DFT results

Compound	Space group	Theory	Average volume per atom [Å³ per atom]	experiment
AlGaS3	R3c	PBEsol	17.6	-
L10 iron platinum	-	EAM (force field)	12.8	volume = 13.80 Å³/atom (diffraction)
LuGaAl2O6	R3	LDA	9.7	-
Sr3NBi	Pm-3m	PBE	29.1	-
ordered Hf0.5Zr0.5N	P4/mmm	PBE	11.9	-
Lu2GeSiO7	Cm	PBEsol	13.1	-
Sr2TiSnO6	P4/mbm	rigid-ion Morse (force field)	12.7	-
Tl6SiGeF14	Cmmm	r²SCAN	16.7	-